| Compound | Symmetry | System | Theory | Remark | Result | experimental value |
|---|---|---|---|---|---|---|
| InGaNSb | Pmn2$_1$, #31 | - | SCAN+rVV10 | doubtful: it includes the strain energy of another functional's geometry | heat of formation -0.13 eV per atom | - |
| Sc$_2$InGaO$_6$ | P-3m1, #164 | [0001] axis strained uniaxially by -3% | SG4 | - | wavenumber of the lowest-lying optical phonon at the Brillouin zone centre (negative if imaginary) 70.89 cm⁻¹ | - |
| AsP | P-3m1, #164 | - | vdW-DF-C09 | doubtful: it relaxed to a cell whose proportions differ from the given one's by over 8% | calculated E$_{gap}$ 0.00 eV | P0.5As0.5 (alloy, Cmce): band gap 0.26 eV (absorption edge from polarised infrared reflection) |
| Ir$_5$Tl | Cmmm, #65 | at the lattice parameters of Pt$_5$Tl | BLYP | - | density of states within about 0.2 eV of the Fermi energy 1.442 states/eV per atom | - |
| LiC$_2$N$_3$ | Cmcm, #63 | - | rVV10 | - | cell volume per atom 11.2 Å³/atom | - |
| MgIn2SnAs4 | I-42m | at 2 GPa | MACE-MPA-0+D3(BJ) (machine-learned potential) | - | cell volume per atom 27.2 Å³/atom | - |
| LuYTl$_2$Te$_3$S | Pm, #6 | - | RS-DDH | - | calculated lowest direct band-gap energy E$_{dir}$ 1.744 eV | - |
| LiVTe$_2$ | P6$_3$/mmc, #194 | - | PBEsol | - | bulk modulus 54 GPa | - |
| YAg$_3$Ge | P4mm, #99 | - | HSE06 | - | wavenumber of the lowest-lying optical phonon at the Brillouin zone centre (negative if imaginary) 87.71 cm⁻¹ | - |
| NiYSe | Amm2 | - | r²SCAN | - | density of states within about 0.4 eV of the Fermi energy 0.464 states/eV per atom; Γ-point frequency of the computational cell's topmost phonon branch 273.1 cm⁻¹ | - |
| rhombohedral Sb | R-3m | +2.25% shear strain between [1-100] and [0001] | optB88-vdW | without LO-TO splitting | top zone-centre optical mode 148 cm⁻¹ | unstrained Sb (A7 (Sb-I), R-3m): highest zone-centre phonon 149.8 cm⁻¹ (300 K, Raman spectroscopy) |
| Rb2MgCl4 | I4/mmm | - | vdW-DF-cx | - | heat of formation -2.39 eV per atom | - |
| CsRb2Au3 | P4/mmm | - | PBEsol | - | calculated E$_{gap}$ 0.25 eV | - |
| HfSnS3Se | Pm | - | SCAN | doubtful: it includes the strain energy of another functional's geometry | heat of formation -1.03 eV per atom | - |
| BaPt$_2$Cu$_3$ | P6/mmm, #191 | - | PET-OMat-S (machine-learned potential) | - | bulk modulus 98 GPa | - |
| Al2HfN | Immm | - | r²SCAN | - | cell volume per atom 14.2 Å³/atom | - |
| Cu8NbTaTi2 | C2/m | +1% equibiaxial strain in (010) | PBEsol | - | cell volume per atom 13.2 Å³/atom | - |
| BeZn$_3$Se$_2$Te$_2$ | Pmm2, #25 | under 4.5 GPa pressure | PBEsol | without LO-TO splitting | top zone-centre optical mode 508 cm⁻¹ | - |
| Co$_2$Pt$_2$NiAl | P4mm, #99 | - | TPSS | - | density of states within about 0.2 eV of the Fermi energy 0.964 states/eV per atom; spin polarization near the Fermi level -46.86 %; largest on-site spin moment 1.903 μB | - |
| double perovskite Ba$_2$ZnWO$_6$ | - | +1.2% isotropic strain within the (110) plane | HSE06 | - | volumetric mass density 7.572 g/cm3; mean nearest-neighbour (NN) spacing 2.130 Å; min. O–1NN distance 1.922 Å; d$_{max}$ from O to its first coordination shell 2.186 Å; ε$_⊥$ (normal to the (110) plane) -0.849 % | - |
| Nb$_4$ZnC$_2$S | P-6m2, #187 | - | r²SCAN | - | phonon-limited in-plane resistivity ρ$_{ab}$ at 300 K 50.47 μΩ·cm; phonon resistivity ρ$_{ph}$ parallel to c at T = 300 K 64.92 μΩ·cm; electron-phonon interaction constant lambda 0.754; electronic mean free path at T = 300 K 2.949 nm | - |
| YBS3 | C2/m | +1.5% biaxial strain in the (001) plane | PET-OMAD-S (machine-learned potential) | - | cell volume per atom 17.8 Å³/atom | - |
| SrLa$_2$ZnO$_5$ | I4/mcm, #140 | - | r2SCAN+D3(BJ)-ATM | - | heat of formation -3.09 eV per atom | - |
| HfTaF$_6$ | Fm-3m, #225 | - | vdW-DF3-opt2 | doubtful: a missing or small moment may come from starting with too little spin, or none | density of states within about 0.2 eV of the Fermi energy 1.064 states/eV per atom; C11 270.6 GPa; C12 19.88 GPa; C44 -17.49 GPa | - |